Calculated properties

free-standing (010) slab of antipolar orthorhombic (Pbca) ZrO2 with 5 cation layers, pristine surface, indexed using lattice parameters 10.1, 5.3 and 5.1 Å by r2SCAN+rVV10 (remark: not checked against measurements) -> in-plane surface stress τ in the direction of the 5.08 Å cell vector (positive in tension) -2.18 N/m, surface stress perpendicular to the 5.08 Å cell edge (tensile positive) -4.24 N/m, absolute off-diagonal component of the surface stress tensor, with one axis along the 5.08 Å cell edge 0.00 N/m
amorphous Si3N4 with 4.3 NH2 and 4.3 NH per nm², reaction Ru(PhEt)(Et-chd) → Ru(PhEt)* + Et-chd (Ru(PhEt)(Et-chd) = (1-ethyl-1,4-cyclohexadiene)(ethylbenzene)ruthenium) at a full inhibitor layer of acetic acid (bound by AcOH + NH2* → C2H3O2* + NH3; 4.3 per nm²), less one molecule per cell,, 1.16 nm² cell by HSE06-D3(BJ)//r2SCAN+rVV10 (remark: not checked against measurements; from a constrained structure, not a true saddle; its edge-sharing tetrahedra may be unusually reactive; one patch of a glass that a learned potential made; the slab has a lower form) -> transition-state energy relative to the separated reactants 0.89 eV, shift of the transition-state energy by the inhibitor, inhibited less uninhibited surface, each at its best site 0.07 eV
bare ruthenium(0001), reaction [C5H7O2]* + Ru(chd)(CO)3 → [C5H7O2]Ru(chd)(CO)2* + CO (Ru(chd)(CO)3 = tricarbonyl(1,3-cyclohexadiene)ruthenium) at a full inhibitor layer of acetylacetone (enol) (bound by Hacac → C5H7O2* + ½ H2; 2.5 per nm²), 1.57 nm² surface unit cell by optB88-vdW//r2SCAN+rVV10 (remark: not checked against measurements; an unconfirmed saddle) -> transition-state energy relative to the separated reactants 0.89 eV, barrier height measured from the adsorbed state 1.80 eV
amorphous InGaZnO4 with a low mass density of 5.24 g cm⁻³, In atom (bonded to 5 O at 2.03 to 2.29 Å), pristine structure from quench run 7 by HSE06 on r2SCAN geometries (remark: such values missed their lab check, which had only other elements; a learned potential made the glass) -> ¹¹⁵In C_Q -140 MHz
F on O's site in amorphous In-Ga-Zn oxide (In:Ga:Zn = 5:1:6), at an O site originally bonded to Zn at 1.90 Å, Zn at 1.93 Å, In at 2.09 Å, Fermi level at the conduction band minimum, against ½F2 and ½O2 by HSE06 (relaxed in HSE06) (remark: a learned potential made the glass; not checked against measurements; one site in one model; includes a lasting rearrangement of the glass) -> energy required to form the defect in charge state +1 -1.45 eV
β1-NiZn, (101) surface orientation, in-plane transport direction orthogonal to [010], no grain boundaries, purely diffuse surface scattering by r2SCAN + a Boltzmann size-effect model (remark: not checked against measurements; its bulk resistivity comes from a calculation that missed its lab check) -> thin-film resistivity at 295 K and 5 nm thickness 8.75 uOhm cm, thin-film resistivity at 295 K and 10 nm thickness 6.32 uOhm cm, thin-film resistivity at 295 K and 20 nm thickness 4.94 uOhm cm
dissociation of an isolated ZrCl2(OH) molecule into ZrCl(OH) and Cl⁻ upon capture of a free electron by CCSD(T)//ωB97X-D3(BJ) (remark: not checked against measurements; a ground state's spin is unsure) -> thermodynamic energy threshold E_thr at 0 K 1.85 eV
bond cleavage in isolated Ti(CF3)Cl3⁻ giving TiCl3⁻ + CF3 by ωB97M-V//ωB97X-D3(BJ) (remark: not checked against measurements) -> dissociation energy at 0 K 3.01 eV
tetragonal P42/nmc Hf0.5Zr0.5O2 with Cd substituting 6.25% of the cation sites and charge-compensating vacancies on 3.12% of the O sites, σ = 0, single SQS configuration, Hf15Zr15Cd2O62 by r2SCAN+rVV10 (remark: the tetragonal cell is distorted, and is tetragonal only on average) -> mean qB(Cd) 1.36 e, mean qB(Hf) 2.73 e, mean qB(Zr) 2.69 e, mean qB(O) -1.35 e
corundum (Al2O3), N–H defect pair (N_{O}–H_{i}), charge -1, spin 1/2, about C1 symmetry, nucleus: Al with 6 O at 1.88 to 1.97 Å and 1 H at 1.93 Å, 1.93 Å from the atom with the most spin by r2SCAN on HSE06 geometries (remark: this charge is never the stable one; the isotropic part lacks core polarization) -> ²⁷Al Fermi contact coupling A_iso -26.8 MHz, ²⁷Al anisotropic hyperfine constant b (A∥ = a + 2b) 3.11 MHz
vacancy of Pb paired with a vacancy of O at the 180° domain wall on (100) in tetragonal PbTiO3, epitaxially strained to SrTiO3 along a and b, q = 0, defect sites (0, 0, 0) and (-0.5, -0.5, 0) in the nonpolar reference cell, 1 complex per 65 Å² of DW, DW constrained to migrate as a flat plane by r2SCAN+rVV10 (remark: not checked against measurements) -> intrinsic domain-wall motion barrier (no defect) for the same wall area 0.317 eV
cubic AlAs, Ge replacing As by DD-RSH-CAM (remark: this method missed its lab check) -> highest thermodynamically stable charge state 1 e, lowest stable net charge -1 e
gaseous Ru(PF3)4⁻, doublet, anion of: tetrakis(trifluorophosphine)ruthenium by ωB97X-D3(BJ) -> zero-point energy 1.135 eV
(2×4) mixed-dimer phase of the bare InP(001) surface, reaction AsH3(g) → AsH2* + H* (dissociative adsorption; AsH2 goes to the In atom and H to the P atom) at the two atoms of one dimer (bare In and bare P), surface cell area 2.77 nm² by r2SCAN+rVV10 (remark: this method missed its lab check on barriers) -> ΔE‡ (from the adsorbed state) 0.82 eV, transition-state energy relative to the separated reactants 0.31 eV, activation energy of the reverse reaction 1.36 eV
Y-doped wurtzite Al0.83Sc0.17N with Y on 4.17% of cation sites, σ = 0, single SQS configuration, Al38Sc8Y2N48 by r2SCAN+rVV10 -> longitudinal acoustic velocity along c (open circuit) 9.52 km/s
RuAl (Pm-3m), (3 -1 1) surface, unreconstructed, vicinal to Al-ended (100), third lowest-energy edge termination in PBEsol at midway chemical potentials, whose least coordinated atom is Al with 7 neighbours, with 1 fewer Al atom per period than the crystal and its terraces would have by r2SCAN+rVV10 on rescaled PBEsol geometries (remark: not checked against measurements; run without spin, though a magnetic state lies lower) -> vacuum work function 4.32 eV
In-Zn-O in the amorphous phase (In:Zn at. ratio 1:3), O atom (bonded to 2 In and 2 Zn; 3.17 Å from the defect) at an O vacancy (charge +2; the missing O was bonded to 4 In; nearest metals In at 2.2 Å, In at 2.5 Å, In at 2.6 Å, In at 2.6 Å and Zn at 2.9 Å) by r2SCAN (remark: not checked against measurements; a learned potential made the glass; without the cell's charged background, about 0.2 eV higher per unit of positive charge; with the core hole its sign may differ) -> O 1s XPS binding energy shift (initial-state approximation) referenced to the mean of all O sites in the defect-free film 0.46 eV, initial-state ΔBE(O 1s) vs. the same atom without the defect 0.10 eV
pair of neutral Kr and Re atoms in vacuum, spin treatment: unrestricted, state: lowest found by scalar-relativistic r2SCAN -> ⟨S²⟩ value at R = 1.4 Å 3.77, ⟨S²⟩ value at R = 1.5 Å 3.77, ⟨S²⟩ value at R = 1.6 Å 3.77, ⟨S²⟩ value at R = 1.8 Å 3.78, ⟨S²⟩ value at R = 2 Å 8.78, ⟨S²⟩ value at R = 2.2 Å 8.78
Co single atom on defective free-standing graphene with one C vacancy by HSE06+rVV10 on r2SCAN+rVV10 geometries (remark: the same calculation in r2SCAN+rVV10 missed its lab check) -> E_sheet + E_free atom − E_sheet+atom at the most stable site 6.16 eV, saddle-point energy for passing through, measured from the free-atom limit -3.08 eV, energy of the most strongly bound site measured from the adatom state on the pristine sheet -5.89 eV, energy of the penetration transition state referenced to the adatom on the pristine sheet -2.81 eV
gallium dangling bond back-bonded to three nitrogen atoms near the interface of SiO2 on polar GaN faces, 0.7 Å into the GaN from interface 1, the Ga face, (0001), of GaN against SiO2, total charge 0, reaction: Ga• + H2 → Ga-H + H by LC-ωPBE (remark: one path at one site in one model; the released atom ends up bonded, not free; an end point may not be fully relaxed; not checked against measurements) -> energy change from the isolated neutral dangling bond and gaseous H2 to the initial state 0.05 eV, energy of the transition state with respect to the neutral dangling bond plus free H2 0.96 eV, energy change from the isolated neutral dangling bond and gaseous H2 to the final state 0.49 eV, reaction energy referenced to isolated reactants, with the products fully separated 1.04 eV
4H-SiC (P63mc) with Al on 0.781% of the Si sites (3.8×10²⁰ cm⁻³), periodic array of neutral dopants, site beside 4 C (hexagonal), at the undoped r2SCAN lattice, site symmetry 3m, no spin-orbit coupling by r2SCAN (remark: the same calculation in HSE06 missed its lab check; another form is close in energy, and other methods may prefer it) -> optical effective mass of the undoped host at the same hole concentration in the rigid-band approximation 1.19 m₀, ħω_p (unscreened, undoped host in the RBA, equal hole density) 0.663 eV
gadolinium-doped ZrO2 in the polar Pca2_1 phase, Gd on 6.25% of cation sites with compensating V_O on 1.56% of O sites, film orientation (111), -1% biaxial strain, Zr30Gd2O63 simulation cell, one quasi-random structure by r2SCAN+rVV10 -> effective coordination number of Gd 7.0, mean bond length of gadolinium atoms 2.320 Å, effective coordination number of Zr 6.6, mean bond length of zirconium atoms 2.137 Å, effective coordination number of O 3.4, mean bond length of oxygen atoms 2.143 Å
LiAu3 (Pm-3m, No. 221) by RPBE -> cell length a 4.105 Å [observed: a = 3.973 Å (diffraction)]
reaction CF3CHFCHF2⁺(g) → CF3CHF⁺(g) + CHF2(g), parent molecule: 1,1,1,2,3,3-hexafluoropropane by ωB97M-V//ωB97X-D3(BJ) (remark: not checked against measurements) -> dissociation energy at 0 K 1.72 eV
Si2Cl6(ads) on Mo5Si3(110) with Si termination by detailed balance with unit sticking on rev-vdW-DF2 (remark: this method missed its lab check on binding energies) -> common logarithm of the desorption rate coefficient k_des in s⁻¹ at 200 °C 11.9, common logarithm of the desorption rate coefficient k_des in s⁻¹ at 300 °C 12.7, common logarithm of the desorption rate coefficient k_des in s⁻¹ at 400 °C 13.2
amorphous In-Ga-Zn-O (In:Ga:Zn = 1:2:1), Ga atom (bonded to 4 O; 2.12 Å from the defect) at an O vacancy (charge +2; the missing O was bonded to 1 In and 2 Ga; nearest metals In at 1.8 Å, Ga at 2.1 Å, Ga at 2.9 Å, Zn at 3.2 Å and Ga at 3.3 Å) by r2SCAN (remark: such values missed their lab check; a learned potential made the glass) -> ⁷¹Ga NMR quadrupolar coupling parameter C_Q 22.1 MHz, quadrupole asymmetry parameter η 0.30
Ge-I, vacancy–O defect pair (V_{Ge}–O_{i}), at the measured lattice, charge -1, spin 1/2, about Cs symmetry, nucleus: Ge with 4 Ge at 2.45 to 2.49 Å, 7.51 Å from the atom with the most spin by HSE06 (remark: probably depends on the cell's size; sensitive to the k-mesh; the isotropic part lacks core polarization) -> ⁷³Ge hyperfine principal value A1 (ordered by increasing magnitude) -15.9 MHz, ⁷³Ge principal hyperfine coupling constant of intermediate magnitude -16.5 MHz, principal component of A(⁷³Ge) with the largest absolute value -19.8 MHz
gas-phase dissociative ionization e⁻ + TiCl3(OtBu) → TiCl3 + OtBu⁺ (rearranged) + 2 e⁻ by ωB97M-V//ωB97X-D3(BJ) (remark: not checked against measurements) -> thermodynamic energy threshold E_thr at 0 K 9.85 eV
aqueous conversion of [Ta(C4H2O4)(OH)3(H2O)] (octahedral, singlet, ligand bound by 2 carboxyl O) to [Ta(C4H3O4)(OH)4(H2O)] (octahedral, singlet, ligand bound by 1 carboxyl O, protonated at carboxyl O), balanced by liquid water; ligand, in any protonation state: maleate by LC-ωPBE-D3(BJ)/SMD//B3LYP-D4 with no outer waters (remark: not checked against measurements) -> standard-state Gibbs free energy change (25 °C) 6.5 kJ/mol
Pd-for-Ru substitution in amorphous Ru50Ta50, avg. over sites by PBEsol on r2SCAN geometries (remark: not checked against measurements; a learned potential made the glass; only 2 sites gave a value) -> substitution energy relative to bulk Pd and bulk Ru -0.13 eV
gaseous SeMe(OMe) by PBE0-D3(BJ) -> dipole moment 1.83 D, highest occupied molecular orbital eigenvalue, ε_HOMO -6.27 eV, computed ΔE_HOMO-LUMO 5.52 eV, zero-point energy (ZPE) 207.3 kJ/mol, standard entropy S° at 298 K 337 J/(mol K), harmonic IR peak position of the most intense band 1077 cm⁻¹
MgO (Fm-3m, No. 225), vacancy–vacancy defect pair (V_{Mg}–V_{O}), charge +1, spin 1/2, about C4v symmetry, nucleus: O with 6 Mg at 2.08 to 2.14 Å, 2.95 Å from the atom with the most spin, mean of 4 alike by PBEsol on HSE06 geometries -> ¹⁷O A_iso -1.33 MHz, ¹⁷O dipolar hyperfine coupling T (A∥ = a_iso + 2T) -6.47 MHz, quadrupolar coupling constant χ of oxygen-17 -0.80 MHz, local spin population from Voronoi analysis 0.040 electrons